First-principles data

monoclinic Au8Sc7NbS16 (C2/m, No. 12); r²SCAN; V/N 22.4 Å³ per atom
α-Si3N4 (P31c), Ga on Si's site; the study of a defect (r2SCAN, against HSE06's band edges, with one trapped carrier's self-interaction removed); defect formation energy E_f (EF at midgap, most favorable chemical potentials) 0.45 eV
tetragonal CuHg2GaSe4 (I-4, No. 82), (101) surface; r²SCAN; γ_surf 0.38 J/m²
monoclinic Ag16Al16Te7Se24S (C2, No. 5); HSEsol; total magnetic moment per atom 0.00 μ_B/atom
V5B6 (Cmmm); r²SCAN; compression modulus 291 GPa
trigonal ZnGeTeO6 (P312, No. 149); HSE; calculated Eg^dir 4.12 eV
Pd3Pb (Pm-3m), compare: elements; GGA-PBEsol; GGA-PBEsol atomic volume 16.45 Å³ per atom; PBEsol formation energy -0.304 eV per atom; vs measured: volume 16.16 Å³/atom (diffraction), formation enthalpy -118 kJ/mol, or -0.307 eV per atom (give or take 0.032, by direct synthesis calorimetry)
monoclinic Ga16Sn7OsO32 (Cm, No. 8), (010) surface; r²SCAN; ionization potential (IP) 3.54 eV
monoclinic Ag2HgGeTe3S (Cm, No. 8); r2SCAN+rVV10; crystallographic density Dx 6.48 g/cm^3; formation energy ΔEcp relative to the most competing phases 37 meV per atom; atomization energy per atom 2.84 eV per atom
orthorhombic MgV2O5 (Cmcm, No. 63), (023) surface, on: anion, u: V 3.2; r2SCAN+U with 3.2 eV on V; H adsorption energy at an anion site -1.27 eV
orthorhombic TiVO4 (C222_1, No. 20), (110) surface; r²SCAN; γ_surf 0.90 J/m²
monoclinic Ta2Nb3C4 (C2/m, No. 12); r²SCAN; formation energy ΔEcp relative to the most competing phases 20 meV per atom; atomization energy per atom 7.98 eV per atom; Fermi-level density of states 0.35 per eV per atom
cubic NdCu3Fe4O12 (Im-3, No. 204), (100) surface; r2SCAN+U; H adsorption energy at an anion site -2.22 eV
PrNi5Sn (P63/mmc), (10-10) surface; r²SCAN; γ_surf 1.52 J/m²
monoclinic Ca3Ga2O6 (Pc, No. 7); HSE; total magnetic moment per atom 0.00 μ_B/atom
tetragonal MgPd5Te (P4/mmm, No. 123); r²SCAN; crystallographic density Dx 9.57 g/cm^3; formation energy ΔEcp relative to the most competing phases -47 meV per atom; atomization energy per atom 3.96 eV per atom; Fermi-level density of states 0.31 per eV per atom